Simulation summary

HISS run on HgAg2GeSSe3 (010) in Cm, no. 8, film thickness 12.4 Å finished: theoretical lowest direct band-gap energy E_dir = 1.899 eV
r2SCAN+D3(BJ) run on Sn2Se3Te in Pm, no. 6 (remark: doubtful: the gap is so narrow that the bands may be crossed or inverted) finished: theoretical lowest direct band-gap energy E_dir = 0.316 eV
HSEsol run on ZrSHBr in R3m, no. 160, two-dimensional (2D) nanosheet, 1-layer-thick film finished: theoretical lowest direct band-gap energy E_dir = 2.928 eV
DFT (LDA) run on Mo2SeS3 in Pm finished: theoretical lowest direct band-gap energy E_dir = 1.533 eV
DFT-PBEsol run on SrGeOSe2 in P212121, no. 19 finished: theoretical lowest direct band-gap energy E_dir = 2.190 eV; vs experiment: band gap 3.16 eV (UV-vis diffuse reflectance)
vdW-DF-cx run on PbClI in P3m1, no. 156, two-dimensional (2D) nanosheet, 3-layer-thick film finished: theoretical lowest direct band-gap energy E_dir = 2.434 eV
HSEsol run on Rb2PoCl6 in I4/m finished: theoretical lowest direct band-gap energy E_dir = 4.430 eV
HISS run on Hg2CdSSe2 (100) in Cmc21, no. 36, film thickness 19.2 Å finished: theoretical lowest direct band-gap energy E_dir = 1.513 eV